DFT results

* BaGaAl intermetallic [P6̄m2, no. 187]: DFT-r2SCAN volume per atom 30.0 Å3/atom
* silver mercury chloride (Ag₅Hg₂Cl₉) [I4/mmm, no. 139]: DFT-r2SCAN volume per atom 24.4 Å3/atom
* RbAlGeO₄ [Cc, no. 9]: DFT-PBE volume per atom 16.6 Å3/atom
* LiCu intermetallic [P4/nmm, no. 129]: DFT-r2SCAN volume per atom 13.1 Å3/atom
* nickel chromium oxide (NiCr₃O₆) [P1, no. 1]: r2SCAN+U volume per atom 9.6 Å3/atom
* AcNiO2F [I4/mcm]: r2SCAN+U volume per atom 12.8 Å3/atom
* manganese fluoride (MnF₃) [C2/m, no. 12]: r2SCAN+U volume per atom 13.4 Å3/atom; vs observed: MnF3 (C2/c): volume 12.55 Å³/atom (diffraction)
* Na3Ag2Br5 [I4/mmm]: HSEsol volume per atom 24.5 Å3/atom
* ruthenium boride (RuB₂) [Pmmn, no. 59]: DFT-PBE volume per atom 9.0 Å3/atom; vs observed: volume 8.97 Å³/atom (diffraction)
* chromium vanadium oxide (CrVO₃) [R3̄, no. 148]: r2SCAN+rVV10 volume per atom 9.7 Å3/atom
* LaCo intermetallic [R3̄m, no. 166]: DFT-r2SCAN volume per atom 25.8 Å3/atom
* Lu3InC [Pm-3m]: DFT-r2SCAN volume per atom 21.5 Å3/atom